Computed values

## Zr2NbS3Te3 [P3m1]
rev-vdW-DF2 results
E_f: -1.09 eV per atom

## InGa2P2Sb [Imm2], +1% biaxial strain in the (010) plane
r²SCAN results
longest center-to-vertex distance in the Sb coordination polyhedron: 2.766 Å
lattice strain perpendicular to the (010) planes: -0.532 %

## V2Rh3Pt [Cmmm]
MACE-MPA-0 (machine-learned potential) results
volume per atom: 14.2 Å^3/atom

## Ge2SeTe, sheet, +1.5% biaxial strain in its plane
GGA-PBEsol results
theoretical energy band gap: 0.71 eV

## Sc2Cr4Ge5 [Ibam]
GGA-PBE results
net spin moment: 0.23 μ_B/atom

## YPd6Sb [P4/mmm], -1.2% uniaxial strain along [001]
r²SCAN results
volume per atom: 16.7 Å^3/atom

## Rb2VBr5 [I4mm]
GGA-PBEsol results
volume per atom: 34.9 Å^3/atom

## AgAlGeO4 [I-4]
HLE17 results
theoretical minimum vertical band gap: 1.870 eV

## tetragonal tungsten bronze K3Li2Nb5O15 [P4/mbm], +3% biaxial strain in the (110) plane, other dimensions held
GGA-PBEsol results
theoretical energy band gap: 1.59 eV
lab value: unstrained K3Li2Nb5O15 (P4bm): band gap = 3.2 eV (298 K)

## Pb2CoNbO6 [Fm-3m]
GGA-PBEsol results
E_f: -1.71 eV per atom

## SrPtIn [Pnma]
HSE results
theoretical energy band gap: 0.00 eV

## TiIr2Al5 [I4/mmm]
r²SCAN results
bulk modulus: 151 GPa

## CsK3S2 [P-4m2], on the lattice of CsRb3S2
optB88-vdW results
theoretical minimum vertical band gap: 1.891 eV

## Be2GeSiAs4 [I-4]
LDA+SOC results
remark: doubtful: it includes the strain energy of another functional's geometry
E_f: -0.18 eV per atom

## Mg6GeO8 [Fm-3m]
BLYP results
electron effective mass: 0.38 m0

## CaMgMo2N6 [P1], -1% biaxial strain in the (010) plane
r²SCAN results
electron effective mass: 0.84 m0

## Ba3In2O6 [I4/mmm], +1.5% uniaxial strain along [100], other dimensions held
HSE results
theoretical minimum vertical band gap: 2.730 eV

## Pd3Cu2In2 [R-3m]
LDA results
density of electronic states g(E) within roughly 0.2 eV on either side of the Fermi level: 0.358 states/eV per atom

## Y2AlBN4 [P-6m2]
GGA-PBEsol results
theoretical energy band gap: 0.00 eV

## Ni6AlS2 [I4mm]
vdW-DF results
theoretical energy band gap: 0.00 eV

## In4SbAs3Si4S4 [R3m]
PET-OMat-S (machine-learned potential) results
remark: without LO-TO splitting
highest-frequency Γ mode without LO–TO splitting: 314 cm^-1

## tetragonal silver gallium sulfide, +1.2% biaxial strain in the (100) plane
r²SCAN results
volume per atom: 21.7 Å^3/atom
lab value: unstrained AgGaS2 (I-42d): volume = 21.30 Å³/atom (diffraction)

## BaCuTiH6 [F-43m], -0.5% uniaxial strain along [111]
GGA-PBEsol results
volume per atom: 12.0 Å^3/atom

## Y2BiO2 [I4/mmm], at 2.5 GPa
LAK results
density of electronic states g(E) within roughly 0.2 eV on either side of the Fermi level: 0.112 states/eV per atom

## Nb2MoRu [P4/mmm]
MACE-MPA-0 (machine-learned potential) results
bulk modulus: 256 GPa

## Sc4PdNi3 [R-3m]
MACE-MPA-0 (machine-learned potential) results
elastic stiffness coefficient c44: 45.12 GPa
Poisson's ratio (Voigt–Reuss–Hill average): 0.326
polycrystalline longitudinal sound velocity: 5.297 km s⁻¹
transverse wave speed cT in a polycrystalline solid: 2.693 km s⁻¹
Debye temperature from elastic wave velocities: 352.7 K

## Mg3SnSe2Te2 [R3m], -2.4% biaxial strain in the (11-20) plane
PET-MAD-S 1.6 (machine-learned potential) results
E(ε) − E(0): 9.629 meV per atom
avg. in-plane stress (+ = tension): -2.640 GPa

## FeNiSe [P-3m1]
HSE06+D3(BJ) results
density of electronic states g(E) within roughly 0.2 eV on either side of the Fermi level: 0.219 states/eV per atom
electron spin polarization in an energy window around EF: -77.91 %
maximum local spin moment: 3.107 μB

## IrSbTe [P2_13], +2% biaxial strain in the (111) plane
r2SCANh results
theoretical minimum vertical band gap: 1.637 eV

## In3Sb2As [I4/mmm], +1.6% uniaxial strain along [110], other dimensions held
r²SCAN results
mean nearest-neighbor separation: 2.903 Å
shortest In–neighbor distance in the first coordination shell: 2.816 Å
longest center-to-vertex distance in the In coordination polyhedron: 3.131 Å

## Rb2GeClBr5 [I4mm], +2.4% biaxial strain in the (001) plane
HSE results
electron effective mass: 0.47 m0

## Al5P2AsSb2 [I-4m2]
r²SCAN results
theoretical minimum vertical band gap: 1.099 eV